hybrid DFT (HSE06) predicts that NaCu₂VS₄ [P4̄2m, No. 111] (+1.2% uniaxial strain along [110]) has a volume of 26 Å³ per atom.

hybrid DFT (HSE06) predicts that GeSiCSn [I2₁2₁2₁, No. 24] (+1% uniaxial strain along [010]) has a longest distance from C to its first shell of neighbours of 1.931 Å and a mean transverse strain of -0.280 %.

DFT (r2SCAN) predicts that Y₂CoPdC [P4/mmm, No. 123] (-1% biaxial strain in the (001) plane) has a strain normal to the (001) plane of 0.252 %.

DFT (r2SCAN) predicts that V₂NiAl₂B₂ [Cmmm, No. 65] (-3% biaxial strain in the (001) plane, other dimensions held) has a density of states within about 0.2 eV of the Fermi level of 0.519 states/eV per atom, an energy relative to the unstrained cell of 30.82 meV/atom and a mean in-plane stress, positive in tension of -16.57 GPa.

DFT-PBEsol gives wolframite-type magnesium wolframate (-0.5% uniaxial strain along [010]) a volume of 11 Å³ per atom. In the lab, unstrained MgWO4 (P2/c) shows a volume of 11.00 Å³/atom (diffraction).

LAK gives wolframite-type gallium orthotantalate a calculated smallest direct gap of 4.557 eV.

DFT (r2SCAN) predicts that Cd3S2Se [C2/c] has a volume of 21 Å³ per atom.

rev-vdW-DF2 predicts that 3R-gallium monoselenide (at 1.5 GPa) has a calculated band gap of 0.6 eV. Measurements on GaSe (R3m) at ambient pressure find a band gap of 2.0 eV.

DFT-PBEsol predicts that Zr₂FeIr₂CoAl₂ [P4̄m2, No. 115] (+0.5% uniaxial strain along [001]) has a lattice constant a of 4.346 Å, a lattice constant c of 6.204 Å, a density of 10.42 g/cm³, a mean distance to the nearest neighbour of 2.669 Å, a shortest distance from Fe to its first shell of neighbours of 2.668 Å and a longest distance from Fe to its first shell of neighbours of 2.668 Å.

DFT (r2SCAN) gives CdZrN₂ [P3m1, No. 156] (on the lattice of ZnZrN2) a mean electron effective mass of 0.43 electron masses.

PET-OMat-S (machine-learned potential) predicts that fergusonite LaNbO4 [C2/c] has a volume of 15 Å³ per atom. Measurements on it find a volume of 13.85 Å³/atom (diffraction).

optB88-vdW predicts that NiAg [Pmma] (spins alternating (100) planes) (remark: doubtful: it includes the strain energy of another functional's geometry) has an energy relative to the ferromagnetic start of 2.01 meV per Ni atom.